Mo2Ru3Ag3 in Amm2 / GGA-PBEsol / cell volume per atom: 15.0 A^3/atom
InSbCl6 in P312 / DFT-LDA / cell volume per atom: 26.5 A^3/atom
Ag4SnSb in P4mm / vdW-DF / cell volume per atom: 23.2 A^3/atom
Pd2ZnAl in Fm-3m / AM05 / cell volume per atom: 13.8 A^3/atom
TaW3Se7Te in P3m1 / rVV10 / cell volume per atom: 22.3 A^3/atom
Ca2ZnO2I2 in C2/m / PET-MAD-S 1.6 (machine-learned potential) / cell volume per atom: 23.3 A^3/atom
In3SbSe2 in I4/mmm, +1.6% [110] uniaxial strain / GGA-PBEsol / cell volume per atom: 25.7 A^3/atom
Ga2AlNAs2 in I-4m2, under 10 GPa / PET-OMat-S (machine-learned potential) / cell volume per atom: 17.3 A^3/atom
Ti3AlCN in P-3m1 / GGA-PBEsol / cell volume per atom: 12.1 A^3/atom
HfPtSSe3 in P3m1 / r²SCAN+D3(BJ) / cell volume per atom: 22.9 A^3/atom
Hg8S5Te3 in P3m1 / r²SCAN+D3(BJ) / cell volume per atom: 28.9 A^3/atom
distrontium germanide (Sr2Ge) in Fm-3m / r²SCAN / cell volume per atom: 37.3 A^3/atom; vs measured: Sr2Ge (Pnma): volume = 33.67 Å³/atom (diffraction)